Q: What does r2SCAN give for Si replacing P (Si(P)) (next to 1 Al and 3 Ga) in Ga2Al3N3P2 in #160 (1/8 substitution)?
A: The lattice parameter a is 3.383 Å, the c lattice constant is 43.01 Å, the doped-site bond distance d_avg, averaged over the 4 nearest neighbours is 2.305 Å and the change in average atomic volume is 0.004 %.

Q: What does HSE06 give for Te replacing S (Te(S)) (site 3 of 3) in AgCd2GaS4 in #31 (1/16 substitution)?
A: The lattice parameter a is 8.264 Å, the unit-cell edge length b is 7.000 Å, the c lattice constant is 6.686 Å, the doped-site bond distance d_avg, averaged over the 4 nearest neighbours is 2.733 Å and the change in average atomic volume is 2.117 %.

Q: What does PBEsol give for K2MgC2O6 in R-3m?
A: The lattice parameter a is 5.152 Å and the c lattice constant is 17.22 Å.
In experiments on it, a = 5.154, c = 17.288 Å (single crystal, synchrotron single-crystal XRD).

Q: What does r2SCAN give for Ti5InBi2 in #140?
A: The lattice parameter a is 10.71 Å, the c lattice constant is 5.433 Å, the density ρ is 8.229 g cm⁻³, the average nearest-neighbor distance is 2.799 Å and the closest atom–atom distance is 2.716 Å.

Q: What does r2SCAN give for Ca3Sn in #176?
A: The lattice parameter a is 7.249 Å, the c lattice constant is 5.562 Å, the density ρ is 3.135 g cm⁻³, the average nearest-neighbor distance is 3.328 Å and the closest atom–atom distance is 3.328 Å.

Task: estimate the r2SCAN result for Se replacing S (Se(S)) (site 1 of 3) in Y3CuSnS7 in #173 (1/14 substitution).
Answer: lattice parameter a 9.786 Å, c lattice constant 6.293 Å, d_avg (doped site to nearest atom) 2.477 Å and change in average atomic volume 1.565 %

Task: estimate the r2SCAN result for In6GaP7 in #146.
Answer: lattice parameter a 10.92 Å and c lattice constant 10.12 Å

Task: estimate the r2SCAN result for Zr2MoO6 in #12.
Answer: lattice parameter a 15.52 Å, unit-cell edge length b 3.326 Å, c lattice constant 4.084 Å, density ρ 6.104 g cm⁻³, average nearest-neighbor distance 2.074 Å and angle β between the conventional lattice vectors a and c 104.9 °

Q: What does r2SCAN give for N replacing O (N(O)) in ScGeO in #129 (1/8 substitution)?
A: The lattice parameter a is 3.721 Å, the c lattice constant is 6.893 Å, the doped-site bond distance d_avg, averaged over the 4 nearest neighbours is 2.044 Å and the change in average atomic volume is 1.744 %.

Q: What does r2SCAN give for Sc3Pd2In3 in #189?
A: The lattice parameter a is 7.432 Å, the c lattice constant is 3.395 Å, the density ρ is 7.078 g cm⁻³, the average nearest-neighbor distance is 2.841 Å and the closest atom–atom distance is 2.804 Å.

Q: What does r2SCAN give for Bi replacing Te (Bi(Te)) in AgGaSTe in #24 (1/8 substitution)?
A: The lattice parameter a is 5.797 Å, the unit-cell edge length b is 6.252 Å, the c lattice constant is 11.38 Å, the doped-site bond distance d_avg, averaged over the 4 nearest neighbours is 2.771 Å and the change in average atomic volume is 0.204 %.

Task: estimate the r2SCAN result for Mg replacing Hf (Mg(Hf)) in cubic Hf3N4 (1/24 substitution).
Answer: lattice parameter a 6.704 Å, doped-site bond distance d_avg, averaged over the 8 nearest neighbours 2.370 Å and change in average atomic volume -0.091 %